Computed values

| Crystal | Space group | Case | Functional | Computed band gap [eV] | lab value |
|---|---|---|---|---|---|
| 4H-silicon carbide | - | input structure: variant 1 in space group P63mc | DFT-LDA | 2.16 | band gap = 3.1 eV (4H, 298 K) |
| RuAs2 | Pnnm | on the lattice of FeAs2 | HSEsol | 0.86 | unstrained RuAs2 (Pnnm): band gap = 0.69 eV (powder, temperature-dependent resistivity) |
| SnO2 | P42/nmc | - | GW (G₀W₀@PBE) | 2.08 | SnO2 (tetragonal, P42/mnm): band gap = 3.6 eV |
| CoIr3Si4 | Pm | - | GGA-PBE | 0.00 | - |
| ordered Zr0.5Ti0.5WSi2 | Pmm2 | +0.5% (100) biaxial strain | GGA-PBE | 0.00 | - |
| MgScSe2I | I-4m2 | P = 3 GPa | HSE03 | 2.48 | - |
| Ga8P3NAs4 | R3m | +1.5% biaxial strain in the (0001) plane | PBEsol+D3 | 0.00 | - |
| LiCoF4 | P21/c | spin-unpolarized | HSEsol | 3.44 | - |
| Nb2Mo2CN3 | P2/m | under uniaxial strain of +2% in the [010] direction | WC | 0.00 | - |
| ordered PbS0.4Se0.4Te0.2 | I-4m2 | P = 0.5 GPa | GGA-PBE | 0.25 | - |
| ordered In0.5GaAl0.5O3 | Cm | +1% (001) biaxial strain | HSE06@PBE | 3.99 | - |
| boron nitride (BN) | P63/mmc | -1% (0001) biaxial strain | vdW-DF-C09 | 3.59 | unstrained BN (hexagonal, P63/mmc): band gap = 5.97 eV (single crystal) |